First-principles data

compound	symmetry	case	measured	theory	result
4H-Au	P6_3/mmc, no. 194	+1.5% uniaxial strain along [0001]	unstrained Au (fc cubic, Fm-3m): density 19.3 g/cm³ (293 K)	DFT (PBEsol)	unit-cell parameter a 2.872 angstrom; lattice parameter c 9.718 angstrom; volumetric mass density 18.84 g/cm3; avg. NN distance rNN 2.872 angstrom; minimum first-shell coordination distance d_min of Au 2.872 angstrom; maximum distance from Au to its first-shell neighbors 2.942 angstrom
brookite (TiO2)	-	+3% uniaxial strain along [010]	unstrained TiO2 (Pbca): volume 10.72 Å³/atom (diffraction)	rigid-ion Morse (force field)	volume 11.0 A^3/atom